Simulation summary

crystal  symmetry  case  experimental value  method  remark  result
tetragonal Na2Cu2SeTe  P4mm  -  -  revPBE  -  calculated Eg 0.48 eV
trigonal Ge2InGaTe5  P3m1  -2% biaxial strain in the (0001) plane  -  rev-vdW-DF2  -  strain energy Es 5.603 meV atom⁻¹; average in-plane stress (tensile positive) -1.613 GPa
Ruddlesden-Popper Sr2ZrO4  -  +1.6% biaxial strain in the (001) plane  -  PBE  -  atomic volume 16.1 Å3/atom
ZnSnO3  C2/m  +3% uniaxial strain along [001]  -  rigid-ion Morse (force field)  -  atomic volume 12.2 Å3/atom
wurtzite magnesia  P6_3mc  -2% biaxial strain in the (10-10) plane  unstrained MgO (rocksalt, Fm-3m): highest zone-centre phonon = 396.5 cm⁻¹ (single crystal, 295 K, infrared reflectance)  rigid-ion Morse (force field)  without LO-TO splitting  ω_max(Γ) 614 cm-1
monoclinic PtNiGeSi  P2_1  -0.75% uniaxial strain along [100]  -  PBE  -  atomic volume 14.4 Å3/atom
rhombohedral Mg4ZnS2Te3  R3m  -  -  PET-OMat-S (machine-learned potential)  -  incompressibility 41 GPa
tetragonal KLaSn2O6  I-42m  -  -  HSE06@PBE  -  calculated Eg 2.91 eV
rhombohedral CrNbCSi  R3m  -  -  PBE  -  magnetization M 0.15 μB/atom
HfSO5  Pnma  -  -  r2SCAN  doubtful  direction-averaged hole mass mh (harmonic mean) 1.639 mₑ
orthorhombic MnFe2Ru2Ni7  Pmmm  -  -  MACE-MPA-0 (machine-learned potential)  -  formation energy per atom 0.00 eV atom⁻¹
monoclinic Au2BiAsO8  C2  -  -  PBE  -  unit-cell parameter a 8.468 Å; unit-cell edge length b 7.280 Å; cell length c 6.746 Å; theoretical density 6.456 g/cm3; average nearest-neighbor distance 1.919 Å; lattice angle β of the conventional cell 94.61 deg
orthorhombic TiMo2Co2Si3  Cmcm  -  -  LDA  -  average DOS within approximately ±0.4 eV of the Fermi level 0.536 states/eV per atom
W2MoO9  Cmmm  +2% biaxial strain in the (010) plane  -  PET-MAD-S 1.6 (machine-learned potential)  -  strain energy Es 15.65 meV atom⁻¹; average in-plane stress (tensile positive) 8.200 GPa
hexagonal Hf2ZrMoN4  P-6m2  P-6m2 order with 14% unlike pairs  -  LDA  doubtful: it includes the strain energy of another functional's geometry  energy difference ΔE with respect to the P3m1 ordered configuration 2.971 meV atom⁻¹
tetragonal NiPtAg2Ru4  P4/mmm  on the lattice of NiPtAg2Cu4  -  vdW-DF  -  calculated Eg 0.00 eV
Sn2SiGeSe8  -  two-dimensional (2D) nanosheet, +2.4% biaxial strain in its plane  -  HSE06  -  ionization potential (IP) 6.49 eV
CoFeSe2  P-4m2  -  -  rev-vdW-DF2  doubtful  average DOS within approximately ±0.2 eV of the Fermi level 0.488 states/eV per atom
orthorhombic In4GaSb5  Imm2  +2.4% uniaxial strain along [001], other dimensions held  -  PBE  -  strain energy Es 3.479 meV atom⁻¹; uniaxial stress σ (positive in tension) 1.332 GPa
rock-salt thallous chloride  -  -  TlCl (Pm-3m): smallest direct gap = 3.42 eV  r2SCAN  -  calculated Eg^dir 2.717 eV
tetragonal Co2GaAl  P4/mmm  +2% uniaxial strain along [110]  -  PBEsol  -  calculated Eg 0.00 eV
cubic caesium germanium bromide  Pm-3m  -  -  SCAN  -  direction-averaged hole mass mh (harmonic mean) 0.056 mₑ
monoclinic VHfSSe3  Pm  -  -  PBE+D3(BJ)  -  magnetization M 0.19 μB/atom
monoclinic Pt3Ni5Ge3Si5  Pm  +1.5% biaxial strain in the (001) plane  -  PBEsol  -  maximum first-shell bond length around nickel 2.956 Å; relative change in the (001) interplanar spacing -1.663 %